First-principles data

According to r2SCAN meta-GGA, KAg2PS4 (space group I-42m) has a volume of 23 Å³ per atom. When KAg2PS4 (I-42m) is measured, the volume is 22.56 Å³/atom (diffraction).